Simulation summary

- molybdenum vanadium tin sulfide MoVSn₂S₈ (P3m1, #156), Te-for-S substitution (site 2 of 8), substitution level 1/32: r2SCAN+D3(BJ) (remark: doubtful: the average over energy may be far from the value at the Fermi level itself, and can even change the other way) spin polarization near the Fermi level 24.92 %
- ZrSe2 (R-3m): r2SCAN+D3(BJ) theoretical VBM–CBM gap 0.56 eV [lab value: ZrSe2 (phase not stated): band gap 1.2 eV (single crystal, 298 K, indirect, E perpendicular to c, optical transmission)]
- LaPdSn₂ intermetallic (Cmcm, #63), (001) surface, thickness t = 6.9 Å: PET-OMAD-S (machine-learned potential) γ_surf 0.76 J/m^2
- SrLaSi4 (I-4m2): HSE06 near-Fermi-level density of states (DOS, window half-width ≈ 0.4 eV) 0.251 states/eV per atom
- Zn4Sn4AsP5Sb2 (P1): PBEsol cell volume per atom 24.6 Å³ per atom
- LaAu₄AgGa₂ intermetallic (R-3m, #166), (11-20) surface, thickness t = 8.9 Å: PBEsol workfunction 4.32 eV
- LaPt₄Zn₂Al intermetallic (R-3m, #166), (10-10) surface, thickness t = 4.9 Å: HSE06 (remark: doubtful: it includes the strain energy of another functional's geometry) γ_surf 1.33 J/m^2
- cadmium mercury zinc telluride CdHg₂Zn₃Te₆ (Pmm2, #25): r²SCAN lattice parameter along the a axis 4.469 Å, lattice parameter b 4.473 Å, unit-cell edge length c 19.12 Å, density ρ 6.408 g/cm^3, mean nearest-neighbor separation 2.719 Å, mean bond length at the Te site for 4-fold coordination 2.748 Å
- Fe₄PtPd intermetallic (F-43m, #216), Au-for-Fe substitution, substitution level 1/16: HSE06 energy of substitution 0.84 eV
- VPt₃Se₅Te₃ (P3m1, #156), S-for-Te substitution (site 2 of 3), substitution level 1/9: SevenNet-0 (machine-learned potential) (remark: doubtful: it includes the strain energy of another functional's geometry) energy of substitution -0.01 eV
- lanthanum manganese iron silicide LaMnFeSi₂ (I-4m2, #119): MGGAC magnetic moment 1.30 μB per atom
- Ba₂Rh₂Zn intermetallic (R-3m, #166): LDA near-Fermi-level density of states (DOS, window half-width ≈ 0.2 eV) 0.774 states/eV per atom
- HfSnS2Te2 (P3m1): HSE06+D3(BJ) near-Fermi-level density of states (DOS, window half-width ≈ 0.4 eV) 0.247 states/eV per atom
- Mg₂Au₃Bi intermetallic (P4/mmm, #123), (110) surface, thickness t = 4.7 Å: PBEsol (remark: doubtful) near-Fermi-level density of states (DOS, window half-width ≈ 0.2 eV) 0.549 states/eV per atom
- AgBS2 (C2/c), (001) surface, 9.2 Å film: LDA (remark: doubtful: it includes the strain energy of another functional's geometry) γ_surf 0.53 J/m^2
- Ru₅NiAl₆ intermetallic (P4/mmm, #123): PBEsol near-Fermi-level density of states (DOS, window half-width ≈ 0.4 eV) 0.642 states/eV per atom
- manganese zirconium germanide Mn₂ZrGe₂ (I4/mmm, #139), (100) surface, thickness t = 7.5 Å: PBEsol workfunction 4.45 eV
- ScZrGa4 (Imm2), (010) surface, 9.8 Å film: rev-vdW-DF2 near-Fermi-level density of states (DOS, window half-width ≈ 0.2 eV) 0.480 states/eV per atom
- CaZrP2 (R3m), (11-20) surface, 3.8 Å film: SOGGA valence band maximum below the vacuum level 4.40 eV
- LaYO3 (P6/mmm), (10-11) surface, 8.1 Å film: PBEsol valence band maximum below the vacuum level 4.02 eV
- wurtzite-stannite copper zinc germanium sulfide (Pmn2₁, #31), Ir-for-Ge substitution, substitution level 1/4: r²SCAN lattice parameter along the a axis 7.499 Å, lattice parameter b 6.428 Å, unit-cell edge length c 6.141 Å, average distance from the impurity site to the 4 nearest atoms 2.266 Å, ΔV_atom/V_atom -0.158 %
- TaMo₅ intermetallic (P-3m1, #164), (11-20) surface, thickness t = 8.9 Å: r²SCAN γ_surf 3.02 J/m^2
- lanthanum vanadate (LaVO₄) (I4₁/a, #88): PBEsol cell volume per atom 13.2 Å³ per atom [lab value: LaVO4 (P21/c): volume 13.90 Å³/atom (293 K, diffraction)]
- Sr₂Pt₈Sb₅P₇ (P1, #1): r²SCAN (remark: doubtful: the gap is so narrow that the bands may be inverted) CBM effective mass 0.30 mₑ
- lanthanum chromium fluoride LaCrF₆ (Fm-3m, #225): HSE06 theoretical maximum bandgap in the neighbourhood of the Fermi energy 5.785 eV, theoretical HOMO-LUMO gap 5.785 eV, largest atomic spin magnetic moment 2.582 Bohr magnetons
- Ta3Nb5P8 (Amm2), neutral P vacancy (site 3 of 6), 32-atom cell, from the pure elements: WC (remark: doubtful: it includes the strain energy of another functional's geometry) defect formation energy 4.49 eV
- calcium zinc germanide CaZnGe (P-62m, #189), (10-10) surface, thickness t = 11.9 Å: HISS (remark: doubtful: it includes the strain energy of another functional's geometry) γ_surf 1.12 J/m^2
- NbPt8 (I4/mmm), (001) surface, 3.9 Å film: r²SCAN workfunction 5.59 eV
- LaSnSbO₆(11-20) slab (P312, #149), thickness t = 10.7 Å: r²SCAN electron affinity 4.20 eV
- HfSbSe₄ (C2/m, #12), sheet, layer count 1: r2SCAN+D3(BJ) mean nearest-neighbor separation 2.691 Å, vertical distance between the top and bottom atoms 3.172 Å, lattice parameter along the a axis 3.785 Å, lattice parameter b 6.754 Å
- Hf₂TaS₅Te (P3m1, #156), Ga-for-Hf substitution (6-fold site), substitution level 1/8: r²SCAN near-Fermi-level density of states (DOS, window half-width ≈ 0.4 eV) 0.334 states/eV per atom
- niobium molybdenum aluminum carbide Nb₃MoAl₂C₂ (P3m1, #156): PBEsol cell volume per atom 14.0 Å³ per atom